Simulation summary

Calculations on DyAl₂Ge₂ [P-3m1] with r2SCAN meta-GGA yield a volume per atom of 20.5 Å³ per atom.
With GGA-PBE, we obtain for Ti₃Sb [Cmcm] a volume per atom of 17.8 Å³ per atom. Experimentally, Ti3Sb (Pm-3n) has a volume of 17.76 Å³/atom (diffraction).